First-principles data

Q: What does HSE06@PBE give for InGaAlN3 [P21]?
A: The calculated E_gap is 3.05 eV.

Task: estimate the r²SCAN+rVV10 result for SnSiGe2S8 [C2, monoclinic].
Answer: calculated E_gap 1.95 eV

Experiment gives bulk MnPS3 (monoclinic, C2/m) a band gap of 3.0 eV.
Q: What does optB88-vdW give for an atomically thin sheet of manganese phosphorus trisulfide [C2/m, monoclinic] (number of layers: 1) (remark: not the ground state)?
A: The calculated E_gap is 0.00 eV.

Q: What does DFT (LDA) give for PdSn4 [Ccce, orthorhombic]?
A: The calculated E_gap is 0.00 eV.

Q: What does DFT (PBE) give for the (100) face of Au3In [Pmmn, orthorhombic] (4.8 Å slab)?
A: The calculated E_gap is 0.00 eV.

Q: What does WC give for an atomically thin sheet of SnGeTe2Se2?
A: The calculated E_gap is 0.00 eV.

Q: What does PBE+D3(BJ) give for Zn3S2Se [P3m1, trigonal]?
A: The calculated E_gap is 1.64 eV.

Q: What does DFT (r2SCAN) give for the (11-20) surface of Si2GeSn [P3m1] (8.2 Å film, hydrogen-capped)?
A: The calculated E_gap is 1.53 eV.

In experiments on bulk SrCu2Sb2 (P4/nmm), the band gap is 0 eV (a metal, no gap).
Q: What does DFT (PBEsol) give for the (110) surface of SrCu2Sb2 [P4/nmm] (6.8 Å film)?
A: The calculated E_gap is 0.00 eV.

Q: What does DFT (r2SCAN) give for Ac4O4BrCl3 [I4mm, tetragonal]?
A: The calculated E_gap is 4.86 eV.

Task: estimate the DFT (PBE) result for Sc8AlGaN10 [R-3m, rhombohedral].
Answer: calculated E_gap 0.27 eV

Task: estimate the DFT (LDA) result for VSnS2Se2 [Pm].
Answer: calculated E_gap 0.00 eV